First-principles data

Zn7S2Se3Te2 (R3m)
functional: PET-OMAD-S (machine-learned potential)
atomic volume: 23.0 Å3/atom

LaNb2Al4 (I4/mmm)
functional: TPSS
atomic volume: 19.3 Å3/atom

Hf2WTiSi4 (Pmm2)
functional: DFT (PBEsol)
atomic volume: 16.0 Å3/atom

Zr3CoNi2Si3 (P-62m)
functional: HSE06 hybrid DFT
atomic volume: 14.6 Å3/atom

layered hexagonal MgMoN2, under uniaxial strain of +1% in the [0001] direction
functional: PET-OMAD-S (machine-learned potential)
atomic volume: 9.6 Å3/atom
expt.: unstrained MgMoN2 (P63/mmc): volume = 9.68 Å³/atom (298 K, diffraction)

PbGe4O9 (C2)
functional: r2SCAN+rVV10
atomic volume: 12.6 Å3/atom
expt.: volume = 12.59 Å³/atom (diffraction)

KAgC2 (P4/mmm)
functional: r2SCAN meta-GGA
atomic volume: 23.9 Å3/atom

Ge4S2SeTe (C2/m)
functional: HSE06 hybrid DFT
atomic volume: 21.9 Å3/atom

BaSrCuO2Se (I4/mmm), biaxially strained by +0.5% in the (001) plane
functional: DFT (PBEsol)
atomic volume: 18.6 Å3/atom

Ca3SrNb2O9 (P-3m1)
functional: SevenNet-0+D3(BJ) (machine-learned potential)
atomic volume: 15.3 Å3/atom

Cr4N (Cmmm), at 2.5 GPa
functional: AM05
atomic volume: 10.0 Å3/atom

CsScGeBr6 (P312)
functional: r2SCAN meta-GGA
atomic volume: 39.4 Å3/atom